DFT results

Compound; Symmetry; System; Method; Remark; Cell volume per atom [A^3/atom]; measured
monoclinic HfSe2I2; C2/m, #12; -; BEEF-vdW; -; 35; -
monoclinic BeCu2BrCl3; Cm, #8; -; PET-OMat-S (machine-learned potential); -; 22; -
monoclinic KMgCdInSe2S2; C2, #5; -; MACE-MPA-0 (machine-learned potential); -; 29; -
cubic Co6In2CN; Fm-3m, #225; -; r2SCAN; -; 11; -
orthorhombic KLi2Bi; Pmmn, #59; -; MS2; -; 29; -
cubic Co7Ge; Fm-3m, #225; -; HSE06; -; 12; -
tetragonal Mn4Pd3Pt; P4/mmm, #123; -; PET-OMat-S (machine-learned potential); not the ground state; 15; -
In6P4SbAs; Cm; -; HSE06; -; 28; -
CuIn2AsSe2; I-4m2; +1.5% biaxial strain in the (001) plane; BEEF-vdW; -; 28; -
Sr2BaIn; P4mm; -; HSE06; -; 48; -
monoclinic YBS3; C2/m, #12; +2.25% isotropic strain within the (001) plane; r²SCAN+D3(BJ)-ATM; -; 18; -
trigonal Ba3Al2MoO9; P-3m1, #164; at 2 gigapascals; B3LYP+SOC; -; 13; -
monoclinic V5Ag; P2/m, #10; -; PBEsol; -; 14; -
half-Heusler ZrPdGe; F-43m; -; AM05; -; 19; -
orthorhombic MoRh2; Immm, #71; -; r²SCAN+rVV10; -; 14; -
orthorhombic YGa2AlN4; Pmm2, #25; -; PET-OMAD-S (machine-learned potential); -; 13; -
monoclinic BaSrSnTe3; C2/m, #12; -; r2SCAN; -; 39; -
tetragonal ScNb2Zn; P4/mmm, #123; -; BEEF-vdW; -; 18; -
trigonal Al2TaC3; P-3m1, #164; -; r2SCAN; -; 10; -
tetragonal WRh2Al; P4/mmm, #123; -; TM; -; 14; -
orthorhombic PbO2; Pnnm, #58; -; LDA; -; 14; PbO2 (P42/mnm): volume = 13.88 Å³/atom (diffraction)
tetragonal Ta2V5; I4/mmm, #139; -; HSE06; -; 15; -
CaZrIr2; P4/mmm; -4.5% biaxial strain in the (001) plane; SOGGA; -; 17; -
orthorhombic Zr4CN3; Amm2, #38; -; LDA; -; 12; -